First-principles data

Ge₂Si in P3m1 by PET-OMat-S (machine-learned potential) → mean atomic volume 22.6 Å^3/atom
B11 TiAg in P4/nmm, uniaxial strain ε = -0.75% along [100] by PBE → electronic density of states near the Fermi level (within about 0.2 eV) 0.472 states/eV per atom, mean Fermi velocity ⟨vF⟩ 3.863 10⁵ m/s
Fe₅SbO₈ in C2 by r²SCAN → maximum atom-resolved spin moment 3.820 Bohr magnetons
ZnLa₂P₂Te in P6̄m2 by optB88-vdW → calculated Eg 1.15 eV
cesium arsenide in Fm3̄m, 2 GPa by HSE06 → calculated Eg 1.25 eV
BaSrZr2O6 in P4/mmm by PBEsol → calculated minimum direct band gap 3.469 eV
HfZrNi₂Sn₂ in R3m, uniaxial strain ε = +2% along [0001] by GW (G0W0@PBE) → calculated Eg 0.81 eV
Ga₂Al₂Sb₃As in R3m by PBE → bulk modulus B0 49 GPa
NaCuS in P4/nmm, under biaxial strain of +1% in the (001) plane by LDA → harmonic average of the effective mass of holes over crystal directions 0.303 m0, strain energy per atom 0.943 meV/atom, mean biaxial stress (tension positive) 1.057 GPa
Fe₃Co₂Pt in P3̄m1 by PBE → mass density 10.58 g cm⁻³, mean nearest-neighbour (NN) spacing 2.479 Å, unit cell dimension a 4.120 Å, c 5.127 Å, ⟨d⟩ from the Pt site to its 8 NNs 2.586 Å
Fe₅Pt₃Ni₂ in P4/mmm by PET-OMat-S (machine-learned potential) → mean atomic volume 12.7 Å^3/atom
rutile tin dioxide, 4.5 GPa by rigid-ion Morse (force field) → mean atomic volume 11.7 Å^3/atom; vs measured: SnO2 (P42/mnm) at ambient pressure: volume 11.91 Å³/atom (diffraction)